[DFT-PBEsol] vacancy-ordered double perovskite cesium chlorostannate in No. 225, (001) biaxial strain, ε = -2% (remark: without LO-TO splitting): highest-frequency Γ mode without LO–TO splitting = 286 cm^-1; vs experimental value: unstrained Cs2SnCl6 (vacancy-ordered double perovskite, Fm-3m): highest zone-centre phonon 308 cm⁻¹ (powder, Raman spectroscopy)
[PET-MAD-S 1.6 (machine-learned potential)] Ga8P3As3Sb2 in No. 6: volume per atom = 23.2 A^3/atom
[DFT-PBEsol] HfMoCN in No. 156, (0001) biaxial strain, ε = -3.6%: volume per atom = 10.7 A^3/atom
[DFT (LDA)] CdI2-type titanium(IV) telluride: volume per atom = 24.7 A^3/atom; vs experimental value: volume 26.76 Å³/atom (diffraction)
[revTPSS] InB6P2Sb5 in No. 160: calculated bandgap energy = 0.00 eV
[revPBE] MnFeRh2 in No. 123: total magnetic moment per atom = 0.00 μ_B/atom
[DFT-PBE] AgIn in No. 187: D(E) averaged from about 0.2 eV below to about 0.2 eV above E_F = 0.281 states/eV per atom, average v_F = 11.49 10⁵ m/s
[SevenNet-l3i5 (machine-learned potential)] Cu2SnS3 (dicopper tin trisulfide) in No. 8, Cm-ordered: transverse acoustic velocity v_T in polycrystalline form = 1.931 km s⁻¹, Debye characteristic temperature from elastic data = 236.5 K; vs experimental value: Cu2SnS3 (phase not stated): Debye temperature 214 K